First-principles data

According to rVV10, ZrPt₃S₈ (space group P3̄m1) has an enthalpy of formation of -0.7 eV atom⁻¹.
At the GGA-PBEsol level, Ca₂AgAuO₄ (space group C2/m) shows an enthalpy of formation of -1.6 eV atom⁻¹.
Measurements on MoCo3 (P63/mmc) find a formation enthalpy of -21.2 kJ/mol (298 K, solid-electrolyte emf data). According to OFR2, D019 MoCo₃ (remark: doubtful: it includes the strain energy of another functional's geometry) has an enthalpy of formation of -0.1 eV atom⁻¹.
At the LAK level, Mg₂LaCu (space group F4̄3m) shows an enthalpy of formation of -0.1 eV atom⁻¹.